Calculated properties

We ran r2SCAN meta-GGA on L10 NiPt [P4/mmm] and found that its density of states within about 0.4 eV of the Fermi level is 1.034 states/eV per atom, its spin polarisation near the Fermi level is -59.47 % and its largest spin moment on one atom is 0.954 μB. As measured, Ni0.5Pt0.5 (alloy, Fm-3m) has an ordered moment of 0.28 μB (for Ni, magnetic diffuse neutron scattering).

We ran HSE06 hybrid DFT on V5Cr4 [I4/mmm] and found that its calculated band gap is 0.00 eV.

When an Al_Mn center in α-PbO2-type manganese(II) fluoride (1/8 substitution) is calculated with PBEsol+DMFT, the largest lasting moment of a d shell in the paramagnet is 4.929 μB and the largest instantaneous moment of a d shell is 4.936 μB.

When Bi3SbS8 [Cm] is calculated with HSE06+D3, the calculated band gap is 1.77 eV.

When a Te_Se center in cubic ordered Mg0.25Zn0.75Se [#215] (1/16 substitution) is calculated with DD-RSH-CAM, the calculated widest gap near the Fermi level is 3.093 eV and the calculated gap between filled and empty levels is 3.093 eV.

We ran r²SCAN+rVV10 on an As_Se center (site 2 of 2) in rhombohedral NaCrSe2 [#160] (1/14 substitution) and found that its net spin moment of the cell is 20.02 μB and its largest spin moment on one atom is 3.069 μB.

We ran HSE06+D3 on Mg substituting for Hf in HfS3 [P21/m] (12.5% Mg) (remark: doubtful: the cells may be in different spin or electronic states, so their differences needn't come from the stated change) and found that its calculated widest gap near the Fermi level is 0.987 eV, its calculated gap between filled and empty levels is 0.987 eV, its net spin moment of the cell is 2 μB and its largest spin moment on one atom is 0.323 μB. Measurements on undoped HfS3 (ZrSe3 type, P21/m) find an optical gap of 2.8 eV (optical absorption).

When monoclinic ScBiSe3 [#8] is calculated with SevenNet-0+D3(BJ) (machine-learned potential), the shear modulus (Hill average) is 13.33 GPa, the Young's modulus (Hill average) is 34.99 GPa, the elastic constant C11 is 68.66 GPa, the elastic constant C12 is 25.69 GPa, the elastic constant C13 is 18.34 GPa and the elastic constant C33 is 35.45 GPa.

When a neutral Sb vacancy (site 2 of 2) in Bi2Sb2STe5 [Cm] (30-atom cell, from the pure elements) is calculated with r²SCAN+D3(BJ), the formation energy is 2.07 eV.

When a neutral V_La center in orthorhombic lanthanum manganite [#62] (40-atom supercell) is calculated with DFT (PBEsol), the net spin moment of the cell is 29 μB and the largest spin moment on one atom is 3.080 μB.

We ran HSE06 hybrid DFT on the (11-20) surface of W3MoC4 [P-6m2] (7.2 Å film) (remark: doubtful) and found that its density of states within about 0.2 eV of the Fermi level is 0.267 states/eV per atom.

We ran HSEsol on the (11-20) face of wurtzite cadmium oxide (t_film = 5.4 Å) and found that its ionization energy is 6.74 eV.

When triclinic MnBiNbO5 [#1] is calculated with r²SCAN+rVV10, the largest spin moment on one atom is 4.291 μB.

When an Ir_Rh center (5-fold site) in hexagonal HfRh6Si4 [#187] (1/18 substitution) is calculated with r2SCAN meta-GGA, the lattice constant a is 6.941 Å, the lattice constant c is 3.702 Å, the mean distance from the doped site to its 5 nearest neighbours is 2.453 Å and the change in volume per atom is 0.147 %.

We ran PBEsol+D3(BJ) on orthorhombic Cs3KRb2S6 [#44] and found that its formation energy is -1.25 eV/atom.

When a neutral V_Ir center in rhombohedral Fe6IrGa [#166] (32-atom supercell) is calculated with DFT-LDA, the density of states within about 0.4 eV of the Fermi level is 0.945 states/eV per atom, the spin polarisation near the Fermi level is -23.11 %, the net spin moment of the cell is 58.86 μB and the largest spin moment on one atom is 2.551 μB.

We ran HSE06 hybrid DFT on a neutral Al-on-In antisite in Zn2In3AlO8 [R-3m] (28-atom cell) and found that its calculated widest gap near the Fermi level is 3.337 eV and its calculated gap between filled and empty levels is 3.337 eV.

We ran r2SCAN meta-GGA on a neutral Mo vacancy (10-fold site) in Mo3Si4 [I4/mmm] (35-atom cell) and found that its density of states within about 0.4 eV of the Fermi level is 0.291 states/eV per atom.

We ran BEEF-vdW on monoclinic HfSTe [#10] and found that its volume is 28.7 Å³/atom.

When orthorhombic Cs4Ca2Cl4IBr3 [#38] is calculated with PBE0, the calculated band gap is 6.17 eV.

When orthorhombic Y2Ta3NbGe4 [#21] is calculated with PBEsol+DMFT, the calculated band gap is 0.00 eV.

When a neutral B_i center in orthorhombic Ca2AgN [#63] (32-atom supercell, referenced to the pure elements) is calculated with DFT (PBEsol) (remark: doubtful: it relaxed to a cell whose proportions differ from the given one's by over 8%), the formation energy is 0.50 eV.

When the (11-20) face of trigonal TaCo2NiSi5 [#156] (t_film = 7.6 Å) is calculated with BLYP (remark: doubtful: it includes the strain energy of another functional's geometry), the surface energy is 1.25 J/m2.

When orthorhombic Cd2Zn3S4Se [#44] is calculated with DFT-LDA, the hole mass (harmonic mean over directions) is 0.323 m_e.